Simulation summary

Li2Sn(OH)6 (space group P-3) / r2SCAN+rVV10 / volume per atom 8 Å^3/atom
Nb5IrB2 (space group I4/mcm) / DFT-PBE / volume per atom 15 Å^3/atom
HfFeSb (space group Pnma) / DFT-r2SCAN / volume per atom 18 Å^3/atom
ZnNi4O5 (space group C2/m) / r2SCAN+U / volume per atom 9 Å^3/atom
Rb2NiPdF6 (space group P4/mmm) / r2SCAN+U / volume per atom 15 Å^3/atom
HfMn2Si2 (space group I4/mmm) / DFT-r2SCAN / volume per atom 14 Å^3/atom
DyTl (space group Pm-3m) / DFT-r2SCAN / volume per atom 27 Å^3/atom [measured: volume = 26.22 Å³/atom (diffraction)]
Sr3Lu9O15N (space group Pm) / DFT-HSE06 / volume per atom 14 Å^3/atom